Simulation summary

## Cd1 Li3 (No. 221)
DFT-PBE results
atomic volume: 18.6 Å³/atom

## NaH2OCl (Cmcm)
SevenNet-0 (machine-learned potential) results
frequency of the highest optical mode at Γ in the computed cell: 3403 cm⁻¹

## Ge1 Ir1 Ni1 Si1 (No. 26)
PET-OMat-S (machine-learned potential) results
lowest Γ-point phonon frequency excluding acoustic modes (imaginary reported as negative): 96.81 cm⁻¹

## MoReS4 (C2/m)
PET-OMat-S (machine-learned potential) results
remark: doubtful: it includes the strain energy of another functional's geometry
ΔEf: -0.60 eV per atom

## zirconium monogermanide (No. 225)
DFT-PBEsol results
density of states N(E) averaged over approximately EF ± 0.2 eV: 0.250 states/eV per atom
mean carrier speed at the Fermi energy: 4.684 10⁵ m/s

## Mo3 Nb1 Se8 (No. 25)
DFT-r2SCAN results
density of states N(E) averaged over approximately EF ± 0.4 eV: 0.300 states/eV per atom

## C4 Hf1 Nb1 Ta2 (No. 12)
DFT-PBEsol results
ΔEf: -0.77 eV per atom

## R-phase bismuth iron oxide
DFT-PBEsol results
largest local spin magnetic moment μ_spin: 3.611 Bohr magnetons
lab value: ordered moment = 4.11 μB (rhombohedrally distorted perovskite, single crystal, for Fe)

## C1 Ge1 Si14 (No. 156), neutral Si-site vacancy (site 6 of 14), simulation box of 48 atoms
GFN1-xTB (tight binding) results
density of states N(E) averaged over approximately EF ± 0.4 eV: 0.162 states/eV per atom

## hcp zinc metal (No. 194), (0001) face, slab thickness = 7.4 Å
MACE-MPA-0 (machine-learned potential) results
E_surf: 0.34 J/m²
lab value: surface energy = 0.575 J/m² (hcp, single crystal, (0001) face, cleavage)

## zincblende gallium mononitride (No. 216), (1 1 0) face, slab thickness = 8.0 Å
PBE0@PBE results
ionization energy: 6.95 eV
lab value: GaN (P63mc): ionisation energy = 7.5 eV (p-type; sum of electron affinity and band gap)

## K2WBr6 (Fm-3m)
DFT-r2SCAN results
density ρ: 4.412 g/cc
mean distance to the closest neighbouring atom: 2.779 Å
a-axis lattice constant: 10.37 Å
mean shortest distance from Br to any other atom: 2.525 Å

## Ge1 Si1 Ti1 (No. 12), (1 0 0) face, slab thickness = 20.6 Å
DFT (LDA) results
workfunction: 4.34 eV

## α-germanium(II) telluride (No. 160), (11-20) face, slab thickness = 10.6 Å
DFT-PBE results
mean distance to the closest neighbouring atom: 2.733 Å
film thickness (nucleus to nucleus): 8.356 Å
separation of the closest pair of atoms: 2.634 Å

## Ge1 Ni1 Si1 Ti1 (No. 31)
DFT-PBE results
density of states N(E) averaged over approximately EF ± 0.2 eV: 0.341 states/eV per atom

## Nowotny–Juza lithium zinc arsenide
DFT (LDA) results
calculated band-gap energy: 0.80 eV
lab value: band gap = 1.51 eV (300 K, optical absorption edge)

## Ge2 Si1 Sn3 (No. 44)
PET-OMAD-S (machine-learned potential) results
atomic volume: 27.8 Å³/atom

## Ge2Bi2Te5 (Cm)
DFT-r2SCAN results
remark: doubtful: the k-mesh, or the interpolation on it, may be too coarse
a-axis lattice constant: 13.84 Å
lattice parameter b: 6.074 Å
c-axis lattice parameter: 9.790 Å
density ρ: 6.582 g/cc
mean distance to the closest neighbouring atom: 2.847 Å
average distance from Bi to its 6 nearest neighbors: 3.159 Å
lab value: Ge2Bi2Te5 (trigonal, P-3m1): density = 7.244 g/cm³ (from X-ray cell)

## Bi2Se (P-3m1), Cl substituting for Se (6-fold site), 1 in 12
DFT (LDA) results
substitutional energy: -1.39 eV

## Ge1 N2 S1 Si1 (No. 8)
WC results
calculated band-gap energy: 2.79 eV

## Ni1 Ru1 Si1 (No. 189), (10-10) face, slab thickness = 5.8 Å
PET-OMat-S (machine-learned potential) results
E_surf: 2.13 J/m²

## B3NP2 (Imm2), (100) surface, 7.5 Å film
vdW-DF-cx results
remark: doubtful: it includes the strain energy of another functional's geometry
E_surf: 1.61 J/m²

## C2 Ta1 V1 (No. 123)
DFT-PBEsol results
density of states N(E) averaged over approximately EF ± 0.2 eV: 0.489 states/eV per atom
mean carrier speed at the Fermi energy: 5.334 10⁵ m/s

## platinum (No. 225), (1 1 1) face, slab thickness = 4.6 Å
DFT-PBE results
E_surf: 1.53 J/m²
lab value: Pt (Fm-3m): mean surface energy = 2.28 J/m² (polycrystal)